* CaHgO2 [P6_3/mmc], substitutional indium on the calcium site, substitution level 1/8: rMS-RPBEl calculated widest gap near the Fermi level 2.026 eV, calculated gap between filled and empty levels 0.000 eV
* Pd3ZnO6 [Cmmm]: hybrid DFT (HSE06) calculated widest gap near the Fermi level 1.085 eV, calculated gap between filled and empty levels 1.085 eV
* triclinic BiNbO4: hybrid DFT (HSE06) calculated widest gap near the Fermi level 3.844 eV, calculated gap between filled and empty levels 3.844 eV [expt.: optical gap 3.36 eV (at an unstated temperature, by diffuse reflectance, on a polycrystal)]
* Hg2Zn2SeTe3 [Pm]: hybrid DFT (HSE06) (remark: doubtful) calculated widest gap near the Fermi level 0.460 eV